formula; space group; case; theory; result; lab value
Sr2TiMnO6; No. 123; lattice parameters set to Ca2TiMnO6 values; WC; largest single-site spin moment (m_max) 2.554 μB; -
Li2CoCl4; No. 65; [010] axis strained uniaxially by +0.5%; PBE; largest single-site spin moment (m_max) 2.444 μB; unstrained Li2CoCl4 (Cmmm): ordered moment 2.1 μB (for Co, 1.5 K, zero-field neutron powder diffraction)
BaVOF4; No. 43; -; r2SCAN; largest single-site spin moment (m_max) 1.060 μB; -
Fe2Pb2O7; No. 46; -; PBE+U; largest single-site spin moment (m_max) 4.250 μB; -
FeZnTe2; No. 115; [110] axis strained uniaxially by +3.6%; rev-vdW-DF2; "largest single-site spin moment (m_max) 2.726 μB; total energy per atom referenced to zero strain 1.960 meV atom⁻¹; longitudinal stress in uniaxial tension (+) or compression (−) 0.750 GPa"; -
Li2Co3NbO8; No. 186; -; r2SCAN; largest single-site spin moment (m_max) 0.000 μB; -
ZnMnTe2; No. 8; -; PBE; largest single-site spin moment (m_max) 4.631 μB; -
CsRb3Cr2F12; P-4m2; -; PBE+U; largest single-site spin moment (m_max) 2.010 μB; -